Cd5Hg3Te8 (space group Pm) (Pm order with 33% unlike pairs) was studied in DFT (LDA), where its average volume per atom equals 33.3 Å3/atom.
Within rev-vdW-DF2, beta-GeBr4 (+1.5% (001) biaxial strain) is found to have an average volume per atom of 35.0 Å3/atom. As measured, unstrained GeBr4 (P21/c) has a volume of 34.68 Å³/atom (93 K, diffraction).
Within PET-OMAD-S (machine-learned potential), fcc Ca (space group No. 225) (pressurized to 2 GPa) is found to have an average volume per atom of 36.7 Å3/atom. Experiment gives Ca (Fm-3m) at ambient pressure a volume of 43.63 Å³/atom (299 K, diffraction).
Within r2SCAN+rVV10, 4H-SnSe2 (space group No. 186) is found to have an average volume per atom of 26.3 Å3/atom. Measurements on SnSe2 (P-3m1) find a volume of 25.74 Å³/atom (diffraction).
Within MACE-MPA-0 (machine-learned potential), tetragonal tantalum chloride (TaCl4) (space group No. 124) is found to have an average volume per atom of 28.4 Å3/atom. In the lab, TaCl4 (C2/m) shows a volume of 24.57 Å³/atom (diffraction).
cubic cobalt germanide (CoGe) (space group No. 216) was studied in MACE-MPA-0 (machine-learned potential), where its average volume per atom equals 18.8 Å3/atom.
monoclinic PbSi2N4 (space group No. 11) was studied in PET-OMat-S (machine-learned potential), where its average volume per atom equals 13.2 Å3/atom.
rhombohedral Ga2NAs (space group No. 160) was studied in DFT-PBEsol, where its average volume per atom equals 16.7 Å3/atom.
W2S3Se (space group Cm) (+1% biaxial strain in the (100) plane) was studied in GFN1-xTB (tight binding), where its average volume per atom equals 17.6 Å3/atom.
Within PET-OMat-S (machine-learned potential), NiAs-type AlP is found to have an average volume per atom of 16.2 Å3/atom.
trigonal AlB5N5P (space group No. 156) was studied in r2SCAN+D3(BJ), where its average volume per atom equals 9.2 Å3/atom.
monoclinic GeSiN2O (space group No. 4) (-0.75% (010) biaxial strain) was studied in MACE-MPA-0 (machine-learned potential), where its average volume per atom equals 13.1 Å3/atom.
simple cubic Bi (space group Pm-3m) was studied in r2SCAN+rVV10, where its average volume per atom equals 34.0 Å3/atom. Measurements on Bi (R-3m) find a volume of 35.38 Å³/atom (diffraction).
Within SevenNet-l3i5 (machine-learned potential), cubic manganese telluride (MnTe2) (space group No. 205) is found to have an average volume per atom of 25.0 Å3/atom.
Within SevenNet-0 (machine-learned potential), monoclinic sodium copper sulfide (Na2Cu4S3) (space group No. 12) (-2.4% (010) biaxial strain) is found to have an average volume per atom of 16.2 Å3/atom. As measured, unstrained Na2Cu4S3 (C2/m) has a volume of 16.50 Å³/atom (diffraction).
Within DFT-PBEsol, Zn2SeTe (space group R3m) is found to have an average volume per atom of 25.2 Å3/atom.
tetragonal Y2S2Te (space group No. 109) was studied in SevenNet-l3i5 (machine-learned potential), where its average volume per atom equals 36.8 Å3/atom.
Within SevenNet-0 (machine-learned potential), tetragonal indium aluminum phosphide (InAlP2) (space group No. 115) (-1% uniaxial strain parallel to [001]) is found to have an average volume per atom of 23.4 Å3/atom.
Within Stillinger-Weber (force field), zinc blende CdS (space group No. 216) is found to have an average volume per atom of 24.8 Å3/atom. Measurements on it find a volume of 24.81 Å³/atom (diffraction).
monoclinic sodium tantalum niobium oxide (Na2TaNbO6) (space group No. 8) was studied in MACE-MPA-0 (machine-learned potential), where its average volume per atom equals 12.9 Å3/atom.
Within DFT-PBEsol, orthorhombic strontium titanium oxide (SrTiO3) (space group No. 74) (-1.5% uniaxial strain parallel to [100]) is found to have an average volume per atom of 11.7 Å3/atom. As measured, unstrained SrTiO3 (Pm-3m) has a volume of 11.85 Å³/atom (diffraction).
Within MACE-MPA-0 (machine-learned potential), rhombohedral Zn5STe4 (space group No. 160) is found to have an average volume per atom of 28.0 Å3/atom.
Ge2HfN4 (space group Cc) (+0.5% biaxial strain in the (100) plane) was studied in SevenNet-0 (machine-learned potential), where its average volume per atom equals 12.2 Å3/atom.
Within MACE-MPA-0 (machine-learned potential), BiIn3O6 (space group R3) (-1% biaxial strain in the (11-20) plane) is found to have an average volume per atom of 13.9 Å3/atom.